Computed values

## NaSrAs (P-62m)
HSE06 results
calculated band-gap energy: 1.54 eV

## PbTiO3 (P4mm), temperature: 300
Boltzmann equation in PET-OMat, on a structure that the potential relaxed and DFT didn't results
MLIP-BTE ⟨κ_lat⟩ at 300 K: 4.18 W/mK
lattice thermal conductivity along the most conductive direction at 300 K from the Boltzmann transport equation with a machine-learned potential: 5.18 W/mK
phonon thermal conductivity κph in the direction where it is lowest, from the Boltzmann equation with an ML potential at 300 K: 2.19 W/mK
lattice thermal conductivity anisotropy ratio κ_max/κ_min at 300 K (BTE, machine-learned potential): 2.36
orientation-averaged phonon thermal conductivity at 300 K excluding phonon-isotope scattering (BTE with MLIP force constants): 4.19 W/mK
MLIP-BTE average phonon linewidth normalized by frequency at 300 K: 4.87 %
experimental value: thermal conductivity 5.03 W/(m K) (300 K)

## wolframite-type InNbO4
DD-r2SCANH with spin-orbit coupling results
calculated band-gap energy: 5.62 eV

## Pb3O4 (Pbam)
an optimally tuned hybrid (PBE-based) results
tuned SR EXX fraction: 15.6 %
Wannier function spread (tuning orbital): 2.27 Å²